Simulation summary

Co2B (I4/mmm) by r²SCAN => average volume per atom 9.3 Å³/atom [measured: Co2B (I4/mcm): volume 8.85 Å³/atom (diffraction)]
Sc5In3N8 (P4mm) by MACE-MPA-0+D3(BJ) (machine-learned potential) => enthalpy of formation -1.25 eV atom⁻¹